Computed values

## FeB-type hafnium monosilicide
LAK results
lattice constant a: 6.929 Å
lattice constant b: 3.790 Å
lattice constant c: 5.260 Å
experiment: a = 6.889, b = 3.772, c = 5.223 Å (diffraction, on the paper's own axes)